{"compound": "monoclinic Al8N4AsP3", "space_group": "Cm, #8", "system": "+0.75% uniaxial strain along [010]", "method": "OFR2", "volume [A^3/atom]": 14.9}
{"compound": "1T-NbS2", "space_group": "P-3m1, #164", "system": "-1.2% uniaxial strain along [1-100]", "method": "GFN1-xTB (tight binding)", "volume [A^3/atom]": 15.2}
{"compound": "Ni5In2", "space_group": "Cccm", "system": "+3% biaxial strain in the (001) plane", "method": "PET-OMat-S (machine-learned potential)", "volume [A^3/atom]": 14.1}
{"compound": "In5NSb4", "space_group": "Cmmm", "method": "r2SCAN meta-GGA", "volume [A^3/atom]": 26.2}
{"compound": "hexagonal Zr6CrSb2", "space_group": "P-62m, #189", "system": "-1.5% uniaxial strain along [1-100]", "method": "r2SCAN meta-GGA", "volume [A^3/atom]": 21.5}
{"compound": "orthorhombic W2Ru5Ni", "space_group": "Amm2, #38", "method": "r2SCAN meta-GGA", "volume [A^3/atom]": 13.7}
{"compound": "CO2-I", "system": "at 0.5 GPa", "method": "r2SCAN+D3(BJ)", "volume [A^3/atom]": 13.1, "experiment": "CO2 (Pa-3) at ambient pressure: volume = 14.82 Å³/atom (150 K, diffraction)"}
{"compound": "Sc2Pd4ZnIn", "space_group": "C2", "method": "DFT (PBEsol)", "volume [A^3/atom]": 16.3}
{"compound": "monoclinic Ba3IrO6", "space_group": "C2/m, #12", "system": "-1.2% biaxial strain in the (010) plane", "method": "r2SCAN meta-GGA", "volume [A^3/atom]": 16.7}
{"compound": "monoclinic In2Ga2STe5", "space_group": "Cm, #8", "system": "+4.5% biaxial strain in the (100) plane", "method": "DFT (PBEsol)", "volume [A^3/atom]": 33.6}
{"compound": "monoclinic Fe2Mn", "space_group": "C2/m, #12", "system": "-1.5% uniaxial strain along [010]", "method": "DFT (PBEsol)", "volume [A^3/atom]": 10.3}
{"compound": "rhombohedral Cs2K2CdAsP", "space_group": "R-3m, #166", "system": "R-3m order with 100% unlike pairs", "method": "r2SCAN meta-GGA", "volume [A^3/atom]": 42.4}
{"compound": "orthorhombic KInS2", "space_group": "Pna2_1, #33", "system": "+1% biaxial strain in the (100) plane", "method": "PET-OMAD-S+D3(BJ) (machine-learned potential)", "volume [A^3/atom]": 26.1, "experiment": "unstrained KInS2 (C2/c): volume = 27.91 Å³/atom (diffraction)"}
{"compound": "trigonal B6PBi3Sb2", "space_group": "P3m1, #156", "system": "+2.4% uniaxial strain along [1-100]", "method": "vdW-DF2", "volume [A^3/atom]": 20.2}
{"compound": "Cr2PdTe6", "space_group": "P-31m", "method": "OFR2", "volume [A^3/atom]": 25.1}
{"compound": "orthorhombic Zr5Co", "space_group": "Cmmm, #65", "method": "PET-OMat-S (machine-learned potential)", "volume [A^3/atom]": 20.9}